Calculated properties

DFT (r2SCAN) gives Heusler Co2MnSb (at 3 GPa) a magnetic moment of 1.50 μB per atom.
DFT (r2SCAN) predicts that Ni5As (Cmmm, No. 65) has a magnetic moment of 0.34 μB per atom.
MS0 predicts that Heusler FeCo2Ge (Fm-3m, No. 225) (+0.8% uniaxial strain along [111]) has a magnetic moment of 1.50 μB per atom. In experiments on unstrained FeCo2Ge (full-Heusler, Fm-3m), the saturation moment per atom is 1.425 μB.
DFT (LDA) gives ZrCoNiSi2 (I-4m2) (+2% uniaxial strain along [001]) a magnetic moment of 0.04 μB per atom.
M05 gives CuNbVO6 (P1) a magnetic moment of 0.11 μB per atom.
optB86b-vdW gives Mn2CoAl (F-43m, No. 216) (remark: doubtful: the run may have ended in a false, metastable or unconverged electronic or spin state) a magnetic moment of 1.75 μB per atom. Experiment gives it a saturation moment per atom of 0.5 μB (polycrystal, 5 K, SQUID magnetometry).
r2SCAN+rVV10 predicts that MnFe2Co3 (P4/mmm, No. 123) has a magnetic moment of 2.33 μB per atom.
WC predicts that Mn3Si (Fm-3m) (-3.6% uniaxial strain along [001]) has a magnetic moment of 0.30 μB per atom.
DFT (LDA) predicts that MnAu5 (P-62m, No. 189) (at 3 GPa) has a magnetic moment of 0.70 μB per atom.
PBEsol+SOC predicts that NiIr2 (P-3m1, No. 164) (on the lattice of RuIr2) has a magnetic moment of 0.14 μB per atom.
HSEsol gives Sr2ScRuO6 (Fm-3m, No. 225) (on the lattice of Ba2ScRuO6) a magnetic moment of 0.30 μB per atom.
hybrid DFT (HSE06) predicts that rhombohedral BiFeO3 (R3c) (-0.5% uniaxial strain along [0001]) has a magnetic moment of 0.00 μB per atom. When BiFeO3 (perovskite) is measured, the saturation moment per atom is 0.01 μB (in a saturating field, 5 K, weak ferromagnetism of canted antiferromagnet, epitaxial film, SQUID magnetometry).